Calculated properties

LaMnRhSi<sub>2</sub> (No. 119) / r2SCAN / energy of formation -0.88 eV/atom
NaLi<sub>2</sub>AlH<sub>6</sub> (No. 146) / r2SCAN / energy of formation -0.30 eV/atom
Lu<sub>2</sub>Mo<sub>3</sub>O<sub>12</sub> (No. 88) / r2SCAN / energy of formation -2.67 eV/atom
Li8SnSi (R3m) / r2SCAN / bulk modulus 27 GPa
Rh6IrB3 (Cmc21) / r2SCAN / volume 11.7 Å³/atom
ReGa<sub>2</sub>Ge (No. 102), non-spin-polarized / PBE / volume 18.7 Å³/atom
Li<sub>4</sub>Sn (No. 122) / r2SCAN / net moment 0.00 μB/atom
LaCrN<sub>2</sub> (No. 129) / PBE / density 6.71 g/cm³ / energy above competing phases 58 meV/atom / cohesive energy 5.61 eV/atom / states at Fermi level 0.49 per eV per atom
Sr<sub>3</sub>Sc<sub>2</sub>O<sub>5</sub>Cl<sub>2</sub> (No. 139) / r2SCAN / density 4.20 g/cm³ / energy above competing phases -2 meV/atom / cohesive energy 5.87 eV/atom
LiSrAlSb2 (P2/m) / PBE / density 4.28 g/cm³ / energy above competing phases -10 meV/atom / cohesive energy 3.07 eV/atom
Ba2SbH (I-42d) / PBE / volume 34.2 Å³/atom
cubic HgF<sub>2</sub> / r2SCAN / net moment 0.00 μB/atom
BiKF6 (Fm-3m) / PBE0 / theoretical least direct gap 6.65 eV / density 2.98 g/cm³
LiBaLuS<sub>3</sub> (No. 63) / r2SCAN / density 5.02 g/cm³ / energy above competing phases -22 meV/atom / cohesive energy 5.03 eV/atom
K<sub>2</sub>NaNbO<sub>4</sub> (No. 11) / r2SCAN / energy of formation -2.39 eV/atom
Tl2PdCl4 (P4/mmm), gap: HSE06, wavelength: 1550, thickness: 500 / PBE with spin-orbit coupling, by independent particles and with the shift to HSE06's gap, where absorption reaches 1 per μm (remark: by direct transitions alone, 1.92 eV above the indirect gap) / photon energy at which absorption reaches 1 per μm with spin-orbit coupling 3.77 eV
MgTe (No. 136) / HSEsol / theoretical band gap 3.26 eV; vs observed: MgTe (F-43m): band gap 3.5 eV (quoted in the Experimental column of Table 1)
TbBi2O4Br (P4/mmm) / HSE06 (remark: 4f levels left out) / theoretical band gap 2.20 eV
Gd<sub>8</sub>O<sub>5</sub>N<sub>4</sub>H<sub>2</sub> (No. 166) / r2SCAN / largest atomic moment 6.88 μB
BaCdO<sub>2</sub> (No. 194) / r2SCAN / net moment 0.00 μB/atom
TlHgF<sub>3</sub> (No. 161), non-spin-polarized / r2SCAN+rVV10 / energy of formation -1.76 eV/atom
CsAgCl<sub>2</sub> (No. 64) / HSE06 / theoretical least direct gap 3.86 eV
Mn2TlAsS (I4mm) / r2SCAN / theoretical band gap 0.80 eV
YPS (P21/m) / r2SCAN / volume 20.0 Å³/atom
Hf<sub>3</sub>Ta<sub>2</sub>Ga<sub>4</sub> (No. 193) / r2SCAN / energy of formation -0.48 eV/atom
HfVF<sub>6</sub> (No. 225) / PBE / net moment 0.00 μB/atom
Rb<sub>2</sub>CaCuF<sub>6</sub> (No. 123) / r2SCAN (remark: the magnetic order is undecided) / net moment 0.00 μB/atom
NiSi2 (Fm-3m) / r2SCAN+rVV10 / density 4.91 g/cm³ / cohesive energy 5.21 eV/atom / states at Fermi level 0.268 per eV per atom; vs observed: density 4.828 g/cm³ (X-ray)
Ti<sub>4</sub>MoBeTe<sub>2</sub> (No. 140) / r2SCAN / net moment 0.00 μB/atom
TiMo2B6 (R-3m) / r2SCAN / bulk modulus 293 GPa
Eu<sub>2</sub>H<sub>2</sub>O (No. 164) / r2SCAN / theoretical band gap 0.00 eV
BaGdThAs<sub>3</sub> (No. 156), compare: mixture / PBEsol against the same mixture / energy in PBEsol above the mixture of its competing phases 39 meV per atom